HSE06@PBE run on Na3As-type sodium antimonide, +1.2% equibiaxial strain in (11-20) finished: theoretical smallest direct gap = 0.962 eV [measured: Na3Sb (hexagonal, P63/mmc): band gap 1.1 eV (n-type photocathode)]
DFT-r2SCAN run on tetragonal tungsten triselenide [P4/ncc, no. 130] (remark: doubtful: it includes the strain energy of another functional's geometry) finished: formation energy = -0.1 eV per atom
DFT-PBE run on tetragonal Y2ScInN4 [I4/mmm, no. 139], -2% equibiaxial strain in (110) finished: lattice constant a = 4.749 Å, lattice constant c = 9.397 Å, density = 6.172 g/cm³, mean distance to the nearest neighbour = 2.300 Å, shortest distance from In to its first shell of neighbours = 2.374 Å, longest distance from In to its first shell of neighbours = 2.488 Å
DFT-PBE run on hcp copper, -1% equibiaxial strain in (0001) finished: volume = 12 Å³ per atom [measured: unstrained Cu (Fm-3m): volume 11.50 Å³/atom (diffraction)]
DFT-PBEsol run on HfZrMo2C4 [C2/m], -2.4% biaxial strain in the (001) plane, other dimensions held finished: mean distance to the nearest neighbour = 2.165 Å, shortest distance from Mo to its first shell of neighbours = 2.142 Å, longest distance from Mo to its first shell of neighbours = 2.235 Å
HSE06@PBE run on β-GaSe [P63/mmc] finished: theoretical band gap = 1.6 eV [measured: band gap 2.01 eV (295 K, photoluminescence peak)]
DFT-PBE run on cubic V6Co6C [Fd-3m, no. 227] finished: largest spin moment on one atom = 0.000 μB
PET-OMAD-S (machine-learned potential) run on Zr5Al2C3 [R-3m] finished: shear modulus (Hill average) = 84.00 GPa, Young's modulus (Hill average) = 205.5 GPa, elastic constant C11 = 251.8 GPa, elastic constant C12 = 74.86 GPa, elastic constant C13 = 67.13 GPa, elastic constant C33 = 199.8 GPa
DFT-PBEsol run on tetragonal LiMgAs [P4/nmm, no. 129], fixed LiMgSb cell finished: mean distance to the nearest neighbour = 2.747 Å, mean distance from the As site to its 9 nearest neighbours = 2.909 Å
DFT-PBEsol run on NiFe [Pmmn], +2% biaxial strain in the (001) plane finished: lattice constant a = 2.554 Å, lattice constant b = 3.470 Å, lattice constant c = 4.995 Å, density = 8.592 g/cm³, mean distance to the nearest neighbour = 2.459 Å, shortest distance from Fe to its first shell of neighbours = 2.459 Å [measured: unstrained NiFe (tetrataenite, P4/mmm): density 8.28 g/cm³]
rSCAN run on tetragonal Ti2ZrC3 [I4/mmm, no. 139] (remark: doubtful: it includes the strain energy of another functional's geometry) finished: formation energy = -1.0 eV per atom
HSE06@PBE run on trigonal Cd5HgS2Se4 [P3m1, no. 156], +0.8% equibiaxial strain in (0001) finished: theoretical band gap = 1.0 eV
DFT-r2SCAN run on monoclinic Cd6SSe3Te2 [C2/m, no. 12] finished: mean distance from the Cd site to its 6 nearest neighbours = 2.907 Å
PET-MAD-S 1.6 (machine-learned potential) run on cubic ordered GaP0.5Sb0.5 [F-43m, no. 216] finished: formation energy = -0.3 eV per atom
DFT-PBE run on SiZrCN [P4/mmm] (remark: without LO-TO splitting) finished: highest zone-center phonon frequency = 593 cm⁻¹
GLLB-SC run on trigonal ordered Mg0.5Cd0.5Te [P3m1, no. 156] finished: mean electron effective mass = 0.14 electron masses